Calculated properties

cubic barium silicide by r²SCAN => calculated direct gap Eg,dir 0.175 eV; vs experiment: BaSi2 (Pnma): smallest direct gap = 1.39 eV (film, 500 nm, 295 K, direct absorption edge from photocurrent spectrum)
Mg2ZnS2Se(110) (Cmc21), 12.0-Å-thick slab by LDA => calculated direct gap Eg,dir 2.864 eV
tetragonal silver tantalate by SCAN+rVV10 => calculated direct gap Eg,dir 2.075 eV
BaAg2HfSe4(010) (I222), 11.4-Å-thick slab by PBEsol => calculated direct gap Eg,dir 1.382 eV